orthorhombic Cd2YAg (#44)
functional: PBEsol
mean atomic volume: 20.9 Å3/atom

monoclinic Mn2PdNi3 (#10)
functional: MACE-MPA-0 (machine-learned potential)
mean atomic volume: 12.8 Å3/atom

tetragonal RuIr5Ga4 (#123)
functional: SevenNet-l3i5 (machine-learned potential)
mean atomic volume: 14.5 Å3/atom

Co2PtPd (P4/mmm)
functional: EAM (force field)
mean atomic volume: 13.0 Å3/atom

monoclinic CsThS2F (#11)
functional: HSE06
mean atomic volume: 32.1 Å3/atom

orthorhombic BaSrGa6AlIn (#44)
functional: r2SCAN
mean atomic volume: 22.9 Å3/atom

monoclinic Y6AsP4Bi (#12)
functional: PET-OMAD-S (machine-learned potential)
mean atomic volume: 23.6 Å3/atom

wolframite indium orthotantalate (#13)
functional: MS2
mean atomic volume: 12.1 Å3/atom
measured: volume = 11.98 Å³/atom (diffraction)

stannite Zn2CuGaSe4 (#121)
functional: PET-OMAD-S (machine-learned potential)
mean atomic volume: 21.9 Å3/atom

orthorhombic ZrTi2Pt4Si4 (#44)
functional: HSE06
mean atomic volume: 15.5 Å3/atom

GaBiV2O8 (P-1)
functional: PET-MAD-S 1.6+D3(BJ) (machine-learned potential)
mean atomic volume: 11.4 Å3/atom

TiO (Fm-3m)
functional: MACE-MPA-0 (machine-learned potential)
mean atomic volume: 9.7 Å3/atom
measured: volume = 9.11 Å³/atom (diffraction)

tetragonal BaSrSnGeN4 (#82)
functional: PBEsol
mean atomic volume: 16.2 Å3/atom

AgPdAuSn4 (P2/m)
functional: PET-MAD-S 1.6 (machine-learned potential)
mean atomic volume: 23.0 Å3/atom

rhombohedral lanthanum gallium oxide
functional: SevenNet-0 (machine-learned potential)
mean atomic volume: 12.2 Å3/atom
measured: volume = 11.91 Å³/atom (diffraction)

orthorhombic Mg2Zn6Se3STe4 (#42)
functional: PBEsol
mean atomic volume: 25.6 Å3/atom